Calculated properties

compound & symmetry & case & functional & result & measured \\
\hline
WMoO6 & - & sheet & r²SCAN & formation energy per atom -2.14 eV atom⁻¹ & - \\
wurtzite InAs & P63mc & +1.6% biaxial strain in the (10-10) plane & r²SCAN & volume 29.1 Å3/atom & unstrained InAs (F-43m): volume = 27.79 Å³/atom (diffraction) \\
Mn$_2$AlGa & P4/mmm & - & PET-OMat-S (machine-learned potential) & formation energy per atom -0.16 eV atom⁻¹ & - \\
Cd$_2$SSe & P3m1 & - & r²SCAN & length of lattice vector a 4.254 Å; c 13.86 Å; ρ$_{calc}$ 5.134 g/cm³; mean distance to the closest neighbouring atom 2.585 Å; shortest S nearest-neighbour distance 2.550 Å; maximum first-shell S–neighbour separation r$_{max}$ 2.574 Å & - \\